DFT results

formula & symmetry & case & theory & remark & result & measured \\
\hline
rhombohedral Sn$_{2}$CGe & R3m, no. 160 & uniaxial strain ∥ [1$\bar{1}$00]: +1% & GGA-PBEsol & - & density of electronic states g(E) within roughly 0.2 eV on either side of the Fermi level 0.190 states/eV per atom; mean magnitude of the group velocity on the Fermi surface 4.395 10⁵ m/s; strain-induced change in total energy 0.500 meV atom⁻¹; uniaxial tensile stress (negative in compression) 0.848 GPa & - \\
cubic ZrHfSrPbO$_{6}$ & F$\bar{4}$3m, no. 216 & - & MACE-MPA-0 (machine-learned potential) & - & cell volume per atom 14.6 Å³/atom & - \\
orthorhombic strontium titanium ruthenium oxide Sr$_{3}$TiRu$_{2}$O$_{9}$ & Cmmm, no. 65 & uniaxial strain ∥ [100]: +2.25% & GGA-PBE & - & maximum distance from Ru to its first-shell neighbors 2.003 Å; mean ε$_{trans}$ -0.673 % & - \\
wurtzite MgTe & P63mc & - & GGA-PBE & - & low-frequency dielectric constant 8.0 & static permittivity 6.1 (β, wurtzite) \\
monoclinic GeSiN$_{2}$O & Cm, no. 8 & -3.6% biaxial strain in (001), no Poisson relaxation & GGA-PBEsol & doubtful & minimum first-shell distance around Ge 1.764 Å & - \\
TlGaPAs & P3m1 & +2% uniaxial strain along [0001] & GGA-PBE & doubtful & density of electronic states g(E) within roughly 0.2 eV on either side of the Fermi level 0.048 states/eV per atom & - \\
tetragonal ordered W$_{0.5}$Mo$_{0.5}$O$_{3}$ & P4/n, no. 85 & under biaxial strain of +2.4% in the (001) plane & GGA-PBEsol & - & unit-cell parameter a 5.312 Å; unit-cell edge length c 7.942 Å; ρ$_{calc}$ 5.568 g/cm3; mean distance to the closest neighbouring atom 1.810 Å; minimum first-shell distance around O 1.715 Å; maximum distance from O to its first-shell neighbors 1.904 Å & - \\
InGaSe2 & Pmn21 & - & PET-OMAD-S (machine-learned potential) & - & cell volume per atom 24.1 Å³/atom & - \\
monoclinic Sc$_{6}$BN$_{7}$ & C2/m, no. 12 & - & GGA-PBEsol & - & ρ$_{calc}$ 4.279 g/cm3; mean distance to the closest neighbouring atom 2.111 Å; unit-cell parameter a 13.85 Å; lattice constant b 3.046 Å; unit-cell edge length c 7.601 Å; cell angle beta (conventional cell) 113.6 deg & - \\
GeSi3 & R3m & -2% biaxial strain in the (0001) plane & GGA-PBEsol & doubtful & strain-induced change in total energy 11.12 meV atom⁻¹ & - \\
tetragonal FeSe & - & - & DFT-LDA & doubtful: the cells may be in different spin or electronic states, so their differences needn't come from the stated change & elastic modulus C$_{44}$ 24.13 GPa & - \\
orthorhombic ordered Ti$_{0.25}$Zr$_{0.75}$O$_{2}$ & Amm2, no. 38 & - & GGA-PBE & - & E$_{f}$ -3.25 eV atom⁻¹ & - \\
hexagonal tungsten sulfide WS$_{2}$ & P6$_{3}$/mmc, no. 194 & under biaxial strain of -1.5% in the (0001) plane & GFN1-xTB (tight binding) & - & cell volume per atom 16.7 Å³/atom & unstrained WS2 (P63/mmc): volume 17.68 Å³/atom (diffraction) \\
rhombohedral AlB$_{2}$N$_{3}$ & R32, no. 155 & - & PET-OMat-S (machine-learned potential) & doubtful: it includes the strain energy of another functional's geometry & E$_{f}$ -0.83 eV atom⁻¹ & - \\
monoclinic potassium niobium oxide KNbO$_{3}$ & C2/m, no. 12 & - & HSE06@PBE & - & computed bandgap 5.58 eV & - \\
monoclinic ordered Sn$_{0.2}$Ge$_{0.8}$Se & Cm, no. 8 & under biaxial strain of -3% in the (001) plane & SCAN & - & cell volume per atom 23.8 Å³/atom & - \\
rhombohedral titanium tantalum carbide TiTaC$_{2}$ & R$\bar{3}$m, no. 166 & - & r2SCAN meta-GGA & - & density of electronic states g(E) within roughly 0.2 eV on either side of the Fermi level 0.258 states/eV per atom & - \\
orthorhombic ordered Ba$_{0.5}$Sr$_{0.5}$F$_{2}$ & Pmn2$_{1}$, no. 31 & - & PET-OMat-S (machine-learned potential) & - & cell volume per atom 17.3 Å³/atom & - \\
orthorhombic barium titanium tin oxide Ba$_{3}$Ti$_{2}$SnO$_{9}$ & Cmmm, no. 65 & under +1.12% shear between [010] and [100] & GGA-PBE & doubtful & hole conductivity effective mass (directional harmonic mean) 1.251 m0 & - \\
orthorhombic barium lead hafnium oxide BaPbHf$_{2}$O$_{6}$ & Pmm2, no. 25 & uniaxial strain ∥ [001]: +0.8% & SCAN & - & computed minimum direct band gap 4.190 eV & - \\
SnBiSbTe4 & - & sheet & HSE06 hybrid DFT & doubtful & VBM depth below vacuum 5.09 eV & - \\
cubic LaAlO3 & Pm-3m & +2.4% biaxial strain in the (111) plane & GGA-PBEsol & - & cell volume per atom 11.1 Å³/atom & unstrained LaAlO3 (Pm-3m): volume 11.08 Å³/atom (diffraction) \\
ZrC & F-43m & on the lattice of SnC & HSE06 hybrid DFT & - & computed bandgap 1.13 eV & - \\
rhombohedral potassium indium sulfide KInS$_{2}$ & R$\bar{3}$m, no. 166 & - & rSCAN & - & m$_{e}$* 0.24 m0 & - \\